formula & symmetry & system & functional & remark & result & observed \\
\hline
hafnium indium nitride (Hf$_{2}$InN$_{2}$) & P2/m, #10 & - & PET-OMat-S (machine-learned potential) & doubtful: it includes the strain energy of another functional's geometry & energy of mixing from In3N2 and Hf3N2 in the R-3m structure -206.1 meV/atom & - \\
silver indium tin telluride (AgInSnTe$_{4}$) & I-4, #82 & - & LDA & - & volume 32.1 Å³ per atom & - \\
MoSiGe & P3$_{2}$12, #153 & - & MS0 & - & energy of mixing from MoSi2 and MoGe2 in the P6222 structure 25.52 meV/atom & - \\
RbCa$_{2}$O$_{6}$At & R-3, #148 & - & PBEsol & - & bulk modulus 61 GPa & - \\
TiRhCuGa intermetallic & F-43m, #216 & -1.2% isotropic strain within the (111) plane & LDA & - & density of states within about 0.2 eV of the Fermi level 0.810 states/eV per atom; mean Fermi velocity 2.780 10⁵ m/s & - \\
vanadium cobalt silicide (VCoSi) & F-43m, #216 & - & PBEsol & - & volume 12.9 Å³ per atom & VCoSi (Pnma): volume 12.23 Å³/atom (293 K, diffraction) \\
HfWS$_{2}$Te$_{2}$ & P-6m2, #187 & - & LDA & - & shear modulus (Hill average) 27.23 GPa; Young's modulus (Hill average) 69.08 GPa; elastic constant C11 147.2 GPa; elastic constant C12 46.66 GPa; elastic constant C13 18.71 GPa; elastic constant C33 52.39 GPa & - \\
ordered ZrS$_{1.5}$Se$_{0.5}$ & C2/m, #12 & - & rVV10 & - & hole mass (harmonic mean over directions) 0.334 m_e; shear modulus (Hill average) 15.52 GPa; Young's modulus (Hill average) 40.63 GPa; Poisson's ratio (Hill average) 0.309 & - \\